{"compound": "TiIrAg₂", "space_group": "P4/mmm", "method": "r²SCAN", "unscreened plasma frequency along c [eV]": 2.939, "direction-averaged resistivity scaling figure of merit (ρ_0λ) [10⁻¹⁶ Ω m²]": 13.56, "ab-plane ρ × λ [10⁻¹⁶ Ω m²]": 11.36, "ρλ product along [001] [10⁻¹⁶ Ω m²]": 22.14}
{"compound": "IrRh₂Te₃S₆", "space_group": "C2/m", "method": "PBEsol", "remark": "doubtful", "lattice parameter c [Å]": 7.778}
{"compound": "Cs₂AuAs", "space_group": "Cmcm", "system": "at 8 GPa", "method": "MACE-MPA-0 (machine-learned potential)", "volume [Å³ per atom]": 29.3}
{"compound": "GeTiO₄", "space_group": "Cc", "system": "+2% biaxial strain in the (100) plane", "method": "r²SCAN", "remark": "doubtful: the cells may differ in a second way, such as a distortion that only some of them made, so their differences needn't come from the stated change", "lowest optical phonon frequency at Γ (imaginary shown as negative) [cm-1]": 12.11}
{"compound": "HfAuCu4", "space_group": "F-43m", "system": "at 8 GPa", "method": "HSE06", "volume [Å³ per atom]": 13.3}
{"compound": "Ti₆PdSn", "space_group": "Pm3̄", "method": "r²SCAN", "compression modulus [GPa]": 132}
{"compound": "silver aluminum selenide (AgAlSe₂)", "space_group": "P4₂/m", "experiment": "AgAlSe2 (I-42d): volume = 23.83 Å³/atom (diffraction)", "method": "MACE-MPA-0 (machine-learned potential)", "volume [Å³ per atom]": 32.1}
{"compound": "TiV₂C₂", "space_group": "R3̄m", "method": "PET-MAD-S 1.6 (machine-learned potential)", "G_VRH [GPa]": 125.3, "Hill-averaged Young's modulus [GPa]": 309.0, "second-order elastic constant C11 [GPa]": 412.9, "second-order elastic constant C12 [GPa]": 87.26, "second-order elastic constant C13 [GPa]": 91.35, "second-order elastic constant C33 [GPa]": 375.4}
{"compound": "ZrCuSi₂", "space_group": "P4/nmm", "method": "LDA", "volume [Å³ per atom]": 14.8}
{"compound": "Ti4P5", "space_group": "I4/m", "method": "r2SCAN+SOC", "E_f [eV/atom]": -1.03}
{"compound": "NbW₂Si₆", "space_group": "C222", "method": "LDA", "remark": "doubtful: it includes the strain energy of another functional's geometry", "E_f [eV/atom]": -0.46}
{"compound": "CsScS₂", "space_group": "C2/c", "method": "r²SCAN", "E_f [eV/atom]": -1.89}